- hcp Pb: r2SCAN V/N 30.9 A^3/atom [observed: volume 29.31 Å³/atom (diffraction)]
- Se4SiSr2 (#14): HSEsol computed electronic band gap 3.28 eV